Compound; Symmetry; System; experiment; Method; Calculated band gap [eV]
Rb2TaNbO6; P4/mmm; -; -; PBE0@PBE; 4.14
cubic Cr3ZnN; Pm-3m; -; -; r2SCAN; 0.00
HfSSe; P3m1; +1.5% biaxial strain in the (0001) plane; -; GW (G0W0@PBE); 1.51
orthorhombic Ta2O5; Cmmm; under uniaxial strain of +1.5% in the [001] direction; unstrained Ta2O5 (phase not stated): band gap = 4.0 eV; LDA; 1.98
h-BN; -; under 1.5 GPa pressure; BN (hexagonal (h-BN), P63/mmc) at ambient pressure: band gap = 5.8 eV (reflection); LDA (VWN); 3.17
HgF; I4/mmm; -; -; HSE06@PBE; 1.62
tetragonal In2AlAs3; I-4m2; lattice fixed to that of In2AlP3; -; PBE0@PBE; 2.36
tetragonal Fe2Ni; I4/mmm; under 4.5 GPa pressure; -; PBE; 0.00
trigonal AuScAsCl; P3m1; lattice fixed to that of AuInAsCl; -; PBE+rVV10L; 0.00
cubic RbWO3; Pm-3m; -; -; optB86b-vdW; 0.00
high quartz (SiO2); -; under uniaxial strain of +1% in the [11-20] direction; unstrained SiO2 (phase not stated): band gap = 9.0 eV (300 K); PBE0@PBE; 8.28
trigonal B2NAs; P3m1; lattice fixed to that of B2NP; -; LAK; 0.00
tetragonal KBa4Sb3O; I4/mcm; -; -; r2SCAN; 1.31
HfPtS4; P2/m; +1.5% biaxial strain in the (100) plane, other dimensions held; -; LDA; 0.54
tetragonal ordered In0.25Al0.75As; P-4m2; -; -; GW (G0W0@PBE); 1.76
monoclinic Nb2CoInS2; Pm; under biaxial strain of +1.5% in the (001) plane; -; PBE; 0.00
CoNiGeSi; P21/m; +2% biaxial strain in the (010) plane; -; PBE; 0.00
tetragonal Ag4FCl3; P4/mmm; under biaxial strain of +0.5% in the (110) plane; -; PBE; 0.63
rhombohedral InNbS4; R-3m; under 5 GPa pressure; -; LDA; 0.00
tetragonal AgAuF4; I4/mcm; -; -; PBE+D3(BJ); 0.94
alpha-PbO2-type SnO2; -; -; SnO2 (Pbcn): band gap = 3.74 eV (film, optical transmission); HSE06; 2.66
2H-LiNbS2; -; under uniaxial strain of -2.4% in the [11-20] direction; -; HSE06; 1.18
hexagonal Ba2H3NO6; P-62m; under biaxial strain of +3.6% in the (0001) plane; -; LDA; 2.83
tetragonal HfSnO4; P-4m2; -; -; PBEsol; 1.88
InBr3; -; free-standing 2D crystal; -; HSE06@PBE; 4.15
hexagonal WS2; P6_3/mmc; lattice fixed to that of WSe2; unstrained WS2 (2H, P63/mmc): band gap = 1.35 eV; GW (G0W0@PBE); 1.21
hexagonal CdS; P6_3mc; lattice fixed to that of CdSe; unstrained CdS (P63mc): band gap = 2.42 eV (bulk); HSE06; 1.50
trigonal ordered Sn0.5Ge0.5S0.5Se1.5; P3m1; under biaxial strain of -1.6% in the (0001) plane; -; LDA (VWN); 0.00
BiAl3O6; R3; -; -; r2SCANh; 3.82
cubic FeF3; Pm-3m; under biaxial strain of +0.8% in the (001) plane; -; PBEsol; 0.00
tetragonal CoAgAl; I4mm; +1.6% [001] uniaxial strain, lateral dimensions fixed; -; PBE; 0.00
trigonal PdAs2O6; P-31m; -; -; LAK; 0.00